- hexagonal NbW3CN3 [P-6m2]: DFT (r2SCAN) formation enthalpy -0.55 eV atom⁻¹
- tetragonal KNa2VO4 [I-42m]: vdW-DF3-opt2 bulk modulus 45 GPa
- orthorhombic Cs2AgAs [Cmcm], (001) in-plane biaxial strain of +4.5%: DFT (r2SCAN) volume per atom 38.9 Å³ per atom
- AuGaS2 [I-42d]: MVS direction-averaged hole mass m_h (harmonic mean) 0.497 m0
- orthorhombic YNbO4 [Cmmm]: DFT-PBEsol direction-averaged hole mass m_h (harmonic mean) 2.250 m0, Voigt–Reuss–Hill shear modulus 77.61 GPa, E_VRH 203.9 GPa, Poisson's ratio from the Hill-averaged bulk and shear moduli 0.313, aggregate compressional wave velocity V_P 7.408 km s⁻¹
- VAs [I41md]: r²SCAN+rVV10 volume per atom 14.9 Å³ per atom
- monoclinic Na2SnZrSe2S2 [P2/m]: hybrid DFT (HSE06) (remark: doubtful: the gap is so narrow that the bands may be inverted) direction-averaged hole mass m_h (harmonic mean) 0.312 m0
- orthorhombic V3MoSi2 [Cmmm], in the Ti3MoSi2 lattice: DFT-PBEsol DOS near E_F (about ±0.2 eV) 1.006 states/eV per atom
- monoclinic CaZn2P [Cm]: DFT (LDA) formation enthalpy -0.38 eV atom⁻¹
- chalcopyrite AgGaSe2: PET-MAD-S 1.6 (machine-learned potential) (remark: without LO-TO splitting) highest Γ-point phonon frequency 232 cm^-1 [experiment: highest zone-centre phonon 252 cm⁻¹ (by infrared spectroscopy)]
- YGaSe2 [Pm], on the lattice of LaGaSe2: DFT-PBEsol average nearest-neighbor distance ⟨d_NN⟩ 2.684 angstrom, ⟨d_NN⟩ (Y site, 9-fold coordination) 3.077 angstrom
- tetragonal InGa2P3 [I-4m2], pressure: 4 GPa: DFT-PBEsol lowest optical phonon frequency at Γ (imaginary shown as negative) 66.27 cm^-1, average κ_L at room temperature 43.10 W/(m·K), lattice thermal conductivity perpendicular to the c axis at room temperature 49.13 W/(m·K), directionally averaged lattice thermal conductivity at room temperature without isotope scattering 45.03 W/(m·K)
- Ag2LiAsTeSe3 [P1]: hybrid DFT (HSE06) formation enthalpy -0.34 eV atom⁻¹
- tetragonal LuNiSiN [P4/nmm]: MS-PBEl (remark: doubtful: it includes the strain energy of another functional's geometry) formation enthalpy -1.02 eV atom⁻¹
- MgSiO3 post-perovskite: AM05 computed minimum vertical band gap 5.132 eV [experiment: MgSiO3 (enstatite, Pbca): band gap 8.8 eV (300 K, normal-incidence specular reflectance)]
- tetragonal Mg5Zn2O7 [I4/mmm], pressure: 2.5 GPa: hybrid DFT (HSE06) computed band-gap energy 4.49 eV